First-principles data

1. GaAlO3 (space group R32): SevenNet-0 (machine-learned potential) mean atomic volume 9 Å³ per atom
2. tetragonal ordered Ba0.5Ca0.5SnO3 (space group P4mm): DFT (PBE) mean atomic volume 14 Å³ per atom
3. hexagonal ordered Sn0.5Ge0.5 (space group P63mc), +1.6% uniaxial strain parallel to [11-20]: DFT (r2SCAN) mean atomic volume 29 Å³ per atom
4. monoclinic Ag3Cu3Al2 (space group Pm): PET-OMAD-S (machine-learned potential) mean atomic volume 14 Å³ per atom
5. face-centered cubic Hg: MACE-MPA-0 (machine-learned potential) mean atomic volume 30 Å³ per atom [measured: Hg (P21/c): volume = 45.13 Å³/atom (diffraction)]
6. rhombohedral CuInTe2 (space group R3m): DFT (PBEsol) mean atomic volume 29 Å³ per atom [measured: CuInTe2 (I-42d): volume = 29.33 Å³/atom (diffraction)]
7. rhombohedral Sc3AlO6 (space group R3): DFT (PBEsol) mean atomic volume 11 Å³ per atom
8. Ti4V2CN (space group P-3m1): DFT (PBEsol) mean atomic volume 13 Å³ per atom
9. orthorhombic Hg2NaAlAs2 (space group Ibam): PBE+D3 mean atomic volume 24 Å³ per atom
10. trigonal ordered Cd0.5Zn0.5O (space group P3m1), +1.5% (10-10) biaxial strain: DFT (PBEsol) mean atomic volume 14 Å³ per atom
11. hexagonal Pd2Ge (space group P63/mmc): DFT (PBEsol) mean atomic volume 15 Å³ per atom
12. hexagonal ordered GaTe0.5Se0.5 (space group P-6m2), under an applied pressure of 3 GPa: r²SCAN+D3(BJ) mean atomic volume 25 Å³ per atom
13. alpha-Sn: DFT-LDA mean atomic volume 34 Å³ per atom [measured: volume = 34.19 Å³/atom (diffraction)]
14. tetragonal BaPbHf2O6 (space group P4/mmm): r²SCAN+SOC mean atomic volume 14 Å³ per atom
15. wurtzite AlSb: DFT (PBEsol) mean atomic volume 29 Å³ per atom [measured: AlSb (F-43m): volume = 28.86 Å³/atom (diffraction)]
16. monoclinic Cs2HgI4 (space group P21): DFT (PBEsol) mean atomic volume 48 Å³ per atom [measured: volume = 50.80 Å³/atom (diffraction)]
17. cubic Ba3NAs (space group Pm-3m): PET-OMat-S (machine-learned potential) mean atomic volume 33 Å³ per atom
18. hexagonal Au2CuAl (space group P-6m2), under an applied pressure of 4 GPa: DFT (PBE) mean atomic volume 16 Å³ per atom
19. zinc blende ZnS (space group F-43m): DFT (r2SCAN) mean atomic volume 20 Å³ per atom [measured: volume = 19.78 Å³/atom (diffraction)]
20. cubic Zr3TaC4 (space group Pm-3m): DFT (PBEsol) mean atomic volume 12 Å³ per atom
21. monoclinic Sn2C3Si3 (space group Cm): PET-OMat-S (machine-learned potential) mean atomic volume 16 Å³ per atom
22. cubic ZrSiO4 (space group F-43m), under an applied pressure of 5 GPa: DFT (PBE) mean atomic volume 23 Å³ per atom [measured: ZrSiO4 (I41/amd) at ambient pressure: volume = 10.94 Å³/atom (diffraction)]
23. tetragonal MoNi (space group P4/mmm), -0.8% (001) biaxial strain: DFT (PBEsol) mean atomic volume 13 Å³ per atom
24. tetragonal ordered Ge0.2Si0.8C (space group I-4): PET-MAD-S 1.6 (machine-learned potential) mean atomic volume 11 Å³ per atom